Calculated properties

A N_i center in Ni7Mn (Fm-3m) was studied in DFT-r2SCAN, where its E_bind (single N interstitial) equals -0.75 eV, its volume occupied by a single inserted N atom equals 8.7 Å³ and its total magnetic moment of the cell with one extra N atom relative to the pristine cell equals -0.23 μB.

The (111) face of Ga8SbAs7 (F-43m) was studied in r2SCAN+rVV10 (remark: may be polar), where its surface energy σ equals 1.11 J/m^2.

Within HSEsol, PbMg7Cd16Se16S8 (Pm) is found to have a total magnetic moment per atom of 0.00 μ_B/atom.

In9Sr19N9 (C2/m) was studied in r2SCAN+rVV10, where its cell volume per atom equals 26.7 Å3/atom.

The (111) face of TlHgY2 (Fm-3m) was studied in DFT-r2SCAN, where its surface energy σ equals 0.98 J/m^2.

The (11-20) face of Co2Fe7 (P-3m1) was studied in DFT-r2SCAN, where its E_ads of COOH (r2SCAN) equals -1.87 eV, its E_ads of HCOO (r2SCAN) equals -2.29 eV and its E_ads(COOH) − E_ads(HCOO) (r2SCAN) equals 0.417 eV.

MnNa2Se2 (Ibam) was studied in DFT-r2SCAN, where its largest atom-resolved magnetic moment equals 4.10 μB, its saturation magnetization equals 0.00 T and its magnetic energy difference ΔE = E_other − EFM (lowest-energy other order) equals -228 meV per magnetic atom.

Within the study of a defect (r2SCAN+rVV10, against HSE06's band edges), N on O's site in Ag2SeO4 (Fddd) is found to have an energy of formation of the defect with the Fermi energy at the gap centre, in the growth limit that favours it of 3.52 eV.

In experiments on WN2 (R-3m), the volume is 13.18 Å³/atom (diffraction). WN2 (P6422) (temperature: 300) was studied in PET-MAD, anharmonic (SCPH), at 300 K, on a structure that the potential relaxed and DFT didn't, where its volume at 300 K from SCPH with a machine-learned potential equals 20.68 Å3/atom.

Within DFT-HSE06, Sr3TeO6 (P21/c) is found to have a calculated direct gap Eg^dir of 5.41 eV and a calculated electronic band gap Eg with SOC included of 5.23 eV.

Within DFT-r2SCAN, Ni4Fe5 (I4/mmm) is found to have a lowest antisite pair formation energy of 0.07 eV.

HgMn2Ti3 (P4/mmm) was studied in DFT-r2SCAN, where its G equals 50 GPa and its elastic modulus (E) equals 126 GPa.

Measurements on YN (Fm-3m) find a formation enthalpy of -299.2 kJ/mol, or -1.551 eV/atom (cubic, 298 K). Within DFT-HSE06, B1 YN is found to have an E_f of -1.81 eV atom⁻¹.

The (311) face of Rh6Dy2B (Fm-3m) was studied in DFT-r2SCAN, where its electron work function equals 3.95 eV.

PtV64Si31C32 (P-6m2) was studied in DFT-r2SCAN, where its density equals 5.45 g/cm^3, its ΔE vs. competing phases equals 47 meV per atom, its cohesive energy Ec equals 6.00 eV atom⁻¹ and its density of states at the Fermi level equals 0.51 per eV per atom.

Within r2SCAN+rVV10, MgCu2SiSe3S (Pmn21) is found to have a G of 26 GPa and an elastic modulus (E) of 70 GPa.

ThK2Te3 (C2/m) was studied in DFT-r2SCAN, where its E_f equals -1.50 eV atom⁻¹.

Within band alignment in G0W0 (on r2SCAN's bands), the (110) face of Pt2Tl2O7 (Fd-3m) is found to have an ionisation energy of the most stable surface (G₀W₀) of 6.81 eV and a G0W0 electron affinity of 5.11 eV.

The (10-10) face of Rb6SBr4 (R-3c) was studied in r2SCAN+rVV10, where its surface energy σ equals 0.21 J/m^2.

Mg2ZnBN3 (P63/mmc) was studied in the study of doping limits (r2SCAN, against HSE06's band edges), where its E_CBM − E_pin for n-type doping equals 0.19 eV and its lowest Fermi level attainable by p-type doping, referenced to the VBM equals -0.46 eV.

Within DFT-r2SCAN, the (010) face of BiPr3O4Br4 (Pmm2) (remark: perhaps lowered by a distortion) is found to have a surface energy σ of 0.72 J/m^2.

Sc3PS2 (Immm) was studied in DFT-r2SCAN, where its total magnetic moment per atom equals 0.00 μ_B/atom.

Within the study of adsorption in HSE06+D4 (starting from r2SCAN's structures), the (31-2) face of Hf3Sc2N4 (C2/m) is found to have a ΔE_ads of O (HSE06-D4) of -3.138 eV.

palmierite-type Nb2Ba3O8 was studied in DFT-r2SCAN, where its E_f equals -3.16 eV atom⁻¹.

The (3-2-12) surface of Ce3Rh4 (R-3) was studied in DFT-r2SCAN, where its electron work function equals 3.20 eV.

Within the study of doping limits (r2SCAN, against HSE06's band edges), orthorhombic Mo3Al2O12 is found to have a lowest Fermi level attainable by p-type doping, referenced to the VBM of 1.40 eV.

Within DFT-r2SCAN, C54 TiGe2 is found to have an E_f of -0.40 eV atom⁻¹.

Within r2SCAN+rVV10, the (001) face of beta-NbBiO4 (remark: about 0.6 eV less on a face of like energy) is found to have an electron affinity χ from a semilocal functional of 3.99 eV and a semi-local DFT ionization potential (IP) of 6.95 eV.

The (111) face of Pt3La (Pm-3m) was studied in DFT-r2SCAN, where its surface energy σ equals 1.30 J/m^2.

FeLa2LiO6 (R-3) was studied in r2SCAN+U, where its density equals 6.43 g/cm^3 and its ΔE vs. competing phases equals -28 meV per atom.

Os3Ge (P4/mmm) was studied in DFT-r2SCAN, where its density equals 19.15 g/cm^3, its ΔE vs. competing phases equals 315 meV per atom, its cohesive energy Ec equals 6.70 eV atom⁻¹ and its density of states at the Fermi level equals 0.55 per eV per atom.

ZrSrSe3 (Pnma) was studied in HSE06+D3, where its calculated direct gap Eg^dir equals 0.61 eV, its calculated electronic band gap Eg with SOC included equals 0.55 eV, its density equals 5.65 g/cm^3 and its ΔE vs. competing phases equals -14 meV per atom.